[GW (G₀W₀@PBE)] cubic barium selenide (BaSe) in Fm-3m, lattice fixed to that of BaS: calculated band gap = 2.81 eV [experimental value: unstrained BaSe (NaCl structure, Fm-3m): band gap = 3.42 eV (2 K, indirect, X-Gamma)]
[DFT-PBEsol] monoclinic HfSnGe4Si2O16 in Cm, ε_biax = -3% in the (100) plane, all other strains zero: calculated band gap = 2.88 eV
[DFT-PBEsol] orthorhombic PtPdAuIn in Pmm2: calculated band gap = 0.00 eV
[HSE06@PBE] tetragonal La2WO6 in I-42m, (001) biaxial strain, ε = -2%: calculated band gap = 5.77 eV
[DFT-HSE06] monoclinic Hg3S2Te in C2, (100) biaxial strain, ε = +2.4%: calculated band gap = 1.22 eV
[DFT-HSE06] trigonal magnesium arsenide: calculated band gap = 1.52 eV [experimental value: Mg3As2 (cubic, Ia-3): band gap = 2.6 eV]
[DFT-PBE] orthorhombic TiSi2O6 in C222, ε_biax = +2.4% in the (100) plane, all other strains zero: calculated band gap = 3.92 eV
[DFT-HSE06] rhombohedral PbZnS2 in R-3m: calculated band gap = 0.60 eV
[DFT-PBEsol] cubic rubidium molybdate (Rb2MoO4) in Fd-3m: calculated band gap = 4.55 eV
[WC] half-Heusler MgCuSb, (001) biaxial strain, ε = +0.75%: calculated band gap = 0.00 eV
[GLLB-SC] orthorhombic ZrGe2SiO8 in Cmmm, (001) biaxial strain, ε = -1.6%: calculated band gap = 4.49 eV
[revPBE+D3(BJ)] rhombohedral sodium indate (NaInO2) in R-3m, +1% [11-20] uniaxial strain: calculated band gap = 2.15 eV [experimental value: NaInO2 (R-3m): optical gap = 3.85 eV (from a Tauc plot, at an unstated temperature, by diffuse reflectance, on a powder)]
[DFT-r2SCAN] monoclinic KFeSe2 in C2/c, (001) biaxial strain, ε = +1%: calculated band gap = 1.12 eV
[HSE06@PBE] triclinic Hf2ZrSn3N8 in P1: calculated band gap = 2.22 eV
[HSE06@PBE] trigonal HfZrS3Se in P3m1, (0001) biaxial strain, ε = +2.4%: calculated band gap = 1.64 eV
[HSEsol] rhombohedral Ga5P3As2 in R3m: calculated band gap = 1.66 eV [experimental value: GaAs0.4P0.6 (alloy, F-43m): band gap = 2.1 eV (300 K)]